First-principles data

Calculations on Mo (ε_biax = +1.6% in the (111) plane) with revTPSS yield an average volume per atom of 16 Å3/atom. In the lab, unstrained Mo (Im-3m) shows a volume of 15.58 Å³/atom (diffraction).